| compound | symmetry | case | measured | functional | remark | bulk modulus [GPa] |
|---|---|---|---|---|---|---|
| orthorhombic Y$_2$PF$_3$ | Cmmm | - | - | PET-MAD-S 1.6 (machine-learned potential) | - | 64 |
| orthorhombic W$_2$MoSe$_9$ | Cmmm | - | - | PET-OMAD-S (machine-learned potential) | - | 61 |
| trigonal tellurium | P3$_1$21 | - | bulk modulus = 23.02 GPa (hexagonal) | PET-OMat-S (machine-learned potential) | doubtful: it relaxed to a cell whose proportions differ from the given one's by over 8% | 24 |
| TiN | Fm-3m | on the lattice of HfN | unstrained TiN (rock salt (B1), Fm-3m): bulk modulus = 288 GPa | PBE | - | 106 |
| bcc elemental thallium | - | - | Tl (P63/mmc): bulk modulus = 36.6 GPa (isothermal) | r2SCAN | - | 33 |
| hexagonal InGa$_2$N$_3$ | P6$_3$mc | - | - | r2SCAN | - | 171 |
| rhombohedral RuFe$_3$C$_4$ | R3 | - | - | PET-OMat-S (machine-learned potential) | - | 202 |
| Ta2VAl9 | Fmmm | - | - | MACE-MPA-0 (machine-learned potential) | - | 151 |
| cubic MgPbO$_3$ | Pm$\bar{3}$m | - | - | MACE-MPA-0 (machine-learned potential) | - | 127 |
| trigonal InGa$_2$As$_3$ | P3m1 | - | - | PBE | - | 55 |
| cubic ordered Ge$_{2.5}$Si$_{0.5}$N$_4$ | F$\bar{4}$3m | - | - | PBE | - | 228 |
| Ni | Fm-3m | - | bulk modulus = 186 GPa (isothermal) | AM05 | - | 227 |
| orthorhombic Ag$_5$NiSn$_2$ | Pmm2 | - | - | LDA | - | 125 |
| rocksalt boron nitride | - | - | BN (F-43m): bulk modulus = 377 GPa (synchrotron powder diffraction in a diamond anvil cell to 66 GPa) | GFN1-xTB (tight binding) | - | 374 |
| orthorhombic GaAl$_6$NAs$_6$ | Imm2 | - | - | PET-OMAD-S+D3(BJ) (machine-learned potential) | - | 82 |
| rhombohedral In$_6$GaTe$_6$Se | R3m | - | - | PET-MAD-S 1.6 (machine-learned potential) | - | 38 |
| rhombohedral ordered Mg$_{0.25}$Hg$_{0.75}$S$_{0.75}$Se$_{0.25}$ | R3m | - | - | PET-OMat-S (machine-learned potential) | - | 48 |
| rock-salt BaS | Fm-3m | - | bulk modulus = 39.42 GPa (powder) | WC | - | 47 |
| Ba2SrZr3O9 | P4/mmm | - | - | SevenNet-l3i5+D3(BJ) (machine-learned potential) | - | 154 |
| Cd5BeS3Se3 | P3m1 | - | - | MACE-MPA-0 (machine-learned potential) | - | 49 |
| monoclinic TiSSe | C2/m | - | - | PBE+D3(BJ) | - | 43 |
| cubic Rb$_3$Sr | Pm$\bar{3}$m | - | - | r2SCAN | - | 4 |
| cubic Pt$_7$Au | Fm$\bar{3}$m | - | - | PBEsol | - | 272 |
| orthorhombic SiPCl | Ima2 | - | - | PET-MAD-S 1.6+D3(BJ) (machine-learned potential) | doubtful: it relaxed to a cell whose proportions differ from the given one's by over 8% | 15 |
| tetragonal EuTiO$_2$S | P4/mmm | - | - | MACE-MPA-0 (machine-learned potential) | - | 136 |
| wurtzite zinc monosulfide | - | - | bulk modulus = 76 GPa (single crystal) | PBE | - | 69 |
| rhombohedral ordered Ga$_{0.6}$Al$_{0.4}$As$_{0.8}$P$_{0.2}$ | R3m | - | - | PET-OMat-S (machine-learned potential) | - | 65 |
| Sc2InGaO6 | P-3m1 | - | - | MACE-MPA-0+D3(BJ) (machine-learned potential) | - | 155 |
| SiGe | R3 | - | - | Tersoff (force field) | - | 86 |
| Hf4GeAlC2 | P-6m2 | - | - | SevenNet-l3i5 (machine-learned potential) | - | 138 |
| Ga3NAs2 | P3m1 | - | - | PBE | - | 73 |
| orthorhombic zirconium orthogermanate (ZrGeO$_4$) | Cmmm | - | ZrGeO4 (I41/a): bulk modulus = 238 GPa (high-pressure angle-dispersive powder X-ray diffraction) | rigid-ion Morse (force field) | - | 275 |